{"compound": "MgH5S3O11F3", "space_group": "P1", "method": "r2SCAN+rVV10", "volume [Å^3/atom]": 12}
{"compound": "CaCeS₂", "space_group": "No. 166", "method": "DFT (PBE)", "volume [Å^3/atom]": 24}
{"compound": "CoPd₂Be₂", "space_group": "No. 139", "method": "r2SCAN meta-GGA", "net magnetic moment μ [Bohr magnetons per atom]": 0.1}
{"compound": "KSnAs", "space_group": "No. 186", "method": "optB86b-vdW", "volume [Å^3/atom]": 31, "experimental value": "volume = 31.13 Å³/atom (diffraction)"}
{"compound": "LaAc₃Fe₄O₁₂", "space_group": "No. 204", "method": "r2SCAN+U", "formation energy per atom [eV per atom]": -2.8}
{"compound": "BaCdGe", "space_group": "No. 187", "method": "r2SCAN meta-GGA", "volume [Å^3/atom]": 31, "experimental value": "BaCdGe (P63/mmc): volume = 29.99 Å³/atom (diffraction)"}
{"compound": "Sb₃B₃O₆(BO₃)₂", "space_group": "No. 8", "method": "DFT (PBE)", "net magnetic moment μ [Bohr magnetons per atom]": 0.0}
{"compound": "NO₂ (nitrogen(IV) oxide)", "space_group": "No. 2", "method": "r2SCAN+D4", "net magnetic moment μ [Bohr magnetons per atom]": 0.0}
{"compound": "MnTa₂O₆ (manganese(II) tantalate)", "space_group": "No. 136", "method": "r2SCAN+U", "density [g cm⁻³]": 8.00, "experimental value": "MnTa2O6 (columbite, Pbcn): density = 8.02 g/cm³ (X-ray density)"}
{"compound": "CsPbLuF₆", "space_group": "No. 156", "method": "r2SCAN meta-GGA", "formation energy per atom [eV per atom]": -3.4}
{"compound": "LiCuO", "space_group": "No. 67", "method": "HSE06 hybrid DFT", "calculated minimum vertical gap between the valence and conduction bands [eV]": 2.74}
{"compound": "Na₂B₄O₆(C₂O₄)", "space_group": "No. 6", "method": "r2SCAN meta-GGA", "volume [Å^3/atom]": 15}
{"compound": "LiBO₂ (lithium metaborate)", "space_group": "No. 92", "method": "DFT (PBE)", "volume [Å^3/atom]": 7, "experimental value": "LiBO2 (P21/c): volume = 9.26 Å³/atom (diffraction)"}
{"compound": "YIr", "space_group": "No. 225", "method": "r2SCAN meta-GGA", "formation energy per atom [eV per atom]": -0.4, "experimental value": "YIr (phase not stated): formation enthalpy = -132 kJ/mol (298 K, high temperature calorimetry)"}
{"compound": "Sr₂SnS₄", "space_group": "No. 40", "method": "HSE06 hybrid DFT", "calculated bandgap [eV]": 3.6}
{"compound": "C₅H₄O₂S₂", "space_group": "No. 2", "method": "r2SCAN+D4", "density [g cm⁻³]": 1.66, "E_compound − E_competing phases [meV per atom]": 250}